Computed values

FeNa₂O₆Os (P2₁/c)
functional: r²SCAN
maximum atomic magnetic moment μ_max: 3.77 Bohr magnetons
Js: 0.43 T
unsigned degree of spin polarisation at EF: 100 %
energy of the lowest non-ferromagnetic order relative to the ferromagnetic state: 22 meV per magnetic atom

Fe₅GaRh₂ (I-4m2)
functional: r²SCAN
maximum atomic magnetic moment μ_max: 3.07 Bohr magnetons
Js: 1.74 T
unsigned degree of spin polarisation at EF: 31 %
energy of the lowest non-ferromagnetic order relative to the ferromagnetic state: 59.9 meV per magnetic atom

BrClMn (Pmn2₁)
functional: r2SCAN+U
maximum atomic magnetic moment μ_max: 4.49 Bohr magnetons
Js: 0.00 T
energy of the lowest non-ferromagnetic order relative to the ferromagnetic state: -26 meV per magnetic atom

BeFe₂O₄ (Fd-3m)
functional: r²SCAN
maximum atomic magnetic moment μ_max: 3.88 Bohr magnetons
Js: 0.00 T
energy of the lowest non-ferromagnetic order relative to the ferromagnetic state: -15 meV per magnetic atom

Al₆CeCo (P4/mmm)
functional: r²SCAN
maximum atomic magnetic moment μ_max: 0.83 Bohr magnetons
Js: 0.00 T
unsigned degree of spin polarisation at EF: 0.0 %
energy of the lowest non-ferromagnetic order relative to the ferromagnetic state: -15 meV per magnetic atom

Li2Ni3Co2O8 (P-1)
functional: r2SCAN+U
maximum atomic magnetic moment μ_max: 2.38 Bohr magnetons
unsigned degree of spin polarisation at EF: 100 %

FeGa₃O₆ (Cm)
functional: r²SCAN
maximum atomic magnetic moment μ_max: 3.60 Bohr magnetons
energy of the lowest non-ferromagnetic order relative to the ferromagnetic state: -216.6 meV per magnetic atom

CdFe₂Se₄ (P222)
functional: r2SCAN+rVV10
maximum atomic magnetic moment μ_max: 3.30 Bohr magnetons
Js: 0.00 T

Fe₂O₅Ti (P-1)
functional: r2SCAN+U
maximum atomic magnetic moment μ_max: 4.02 Bohr magnetons
Js: 0.69 T
energy of the lowest non-ferromagnetic order relative to the ferromagnetic state: -109 meV per magnetic atom

CoCrLi₂O₄ (R-3m)
functional: r2SCAN+U
maximum atomic magnetic moment μ_max: 2.38 Bohr magnetons
Js: 0.00 T
energy of the lowest non-ferromagnetic order relative to the ferromagnetic state: -105 meV per magnetic atom

CoCs₃NiO₅ (P2₁/m)
functional: r²SCAN
remark: the magnetic order is undecided
maximum atomic magnetic moment μ_max: 2.74 Bohr magnetons
Js: 0.05 T
unsigned degree of spin polarisation at EF: 56 %
energy of the lowest non-ferromagnetic order relative to the ferromagnetic state: -196.5 meV per magnetic atom

Al₂NiS₄ (P3m1)
functional: r²SCAN
maximum atomic magnetic moment μ_max: 1.35 Bohr magnetons
Js: 0.00 T
energy of the lowest non-ferromagnetic order relative to the ferromagnetic state: -178 meV per magnetic atom

trirutile CoO₆Ta₂
functional: GGA-PBE
maximum atomic magnetic moment μ_max: 2.49 Bohr magnetons
Js: 0.00 T
energy of the lowest non-ferromagnetic order relative to the ferromagnetic state: -7 meV per magnetic atom

MoBO3 (R-3c)
functional: r²SCAN
maximum atomic magnetic moment μ_max: 1.74 Bohr magnetons
Js: 0.00 T
energy of the lowest non-ferromagnetic order relative to the ferromagnetic state: -33.2 meV per magnetic atom

CsMn3O4 (P-62c)
functional: r2SCAN+U
maximum atomic magnetic moment μ_max: 3.83 Bohr magnetons
Js: 0.32 T
unsigned degree of spin polarisation at EF: 100 %
energy of the lowest non-ferromagnetic order relative to the ferromagnetic state: -36 meV per magnetic atom

L10 NiPt (P4/mmm)
functional: GGA-PBE
maximum atomic magnetic moment μ_max: 0.76 Bohr magnetons
Js: 0.47 T
unsigned degree of spin polarisation at EF: 64 %
energy of the lowest non-ferromagnetic order relative to the ferromagnetic state: 25 meV per magnetic atom
observed: Ni0.5Pt0.5 (alloy, Fm-3m): ordered moment = 0.28 μB (for Ni, magnetic diffuse neutron scattering), saturation moment per atom = 0.22 μB (average moment per atom)

AlCrH₂O₄ (Pc)
functional: GGA-PBE
maximum atomic magnetic moment μ_max: 2.34 Bohr magnetons
energy of the lowest non-ferromagnetic order relative to the ferromagnetic state: -38.8 meV per magnetic atom

B₂LuNi₂ (I4/mmm)
functional: r²SCAN
maximum atomic magnetic moment μ_max: 0.14 Bohr magnetons
Js: 0.07 T
unsigned degree of spin polarisation at EF: 19 %
energy of the lowest non-ferromagnetic order relative to the ferromagnetic state: 1 meV per magnetic atom

Cl₆MnTc (R-3)
functional: r2SCAN+U
maximum atomic magnetic moment μ_max: 4.46 Bohr magnetons
Js: 0.13 T
energy of the lowest non-ferromagnetic order relative to the ferromagnetic state: -59 meV per magnetic atom

Cs₈Mn₂S₉ (P1)
functional: r²SCAN
maximum atomic magnetic moment μ_max: 4.10 Bohr magnetons
Js: 0.00 T
energy of the lowest non-ferromagnetic order relative to the ferromagnetic state: -144 meV per magnetic atom

NaAg2FeF6 (Fm-3m)
functional: r2SCAN+U
maximum atomic magnetic moment μ_max: 4.08 Bohr magnetons
Js: 0.00 T
energy of the lowest non-ferromagnetic order relative to the ferromagnetic state: -1 meV per magnetic atom

I₆MnPt (R-3)
functional: r2SCAN+U+rVV10
maximum atomic magnetic moment μ_max: 4.56 Bohr magnetons
Js: 0.00 T
energy of the lowest non-ferromagnetic order relative to the ferromagnetic state: -10 meV per magnetic atom

BaCoO3 (Cmc21)
functional: r2SCAN+U
maximum atomic magnetic moment μ_max: 2.87 Bohr magnetons
Js: 0.00 T
energy of the lowest non-ferromagnetic order relative to the ferromagnetic state: -220.9 meV per magnetic atom
observed: BaCoO3 (P63/mmc): ordered moment = 0.53 μB (for Co, by neutron diffraction, on a powder)

Ba₂CoO₆Te (I4/mmm)
functional: r²SCAN
maximum atomic magnetic moment μ_max: 2.51 Bohr magnetons
Js: 0.00 T
energy of the lowest non-ferromagnetic order relative to the ferromagnetic state: -44.1 meV per magnetic atom